Computed values

[r2SCAN+DMFT at 600 K, paramagnetic] HfTiO4 in P-1: largest instantaneous local moment along one axis by DMFT = 1.14 μB, paramagnet's largest lasting local moment along one axis by DMFT = 0.00 μB
[r2SCAN+rVV10] Pb2Ti4O9F2 in C2/m: density = 6.26 g/cm³, energy above competing phases = -5 meV/atom, cohesive energy = 6.15 eV/atom
[r2SCAN] TiOF2 in P4/mmm: volume = 14.0 Å³ per atom
[r2SCAN] HfV2B2 in I4/mmm: shear modulus = 143.2 GPa, Young's modulus = 355 GPa
[PET-OMat corrected by r2SCAN, by heating in classical dynamics] MnPd3O8 in P2/m, temperature: 1200: temperature of its mean structure's first change of symmetry in dynamics under a potential corrected by DFT = 938 K
[r2SCAN] Ruddlesden–Popper Sr4Ru3O10 in Cmce: volume = 12.8 Å³ per atom; vs measured: volume 12.87 Å³/atom (diffraction)
[r2SCAN] KFeAlH6 in Imma: magnetic moment = 0.00 μB per atom
[r2SCAN+rVV10] Ba2Bi2O5 in P21/c: shear modulus = 27 GPa, Young's modulus = 69 GPa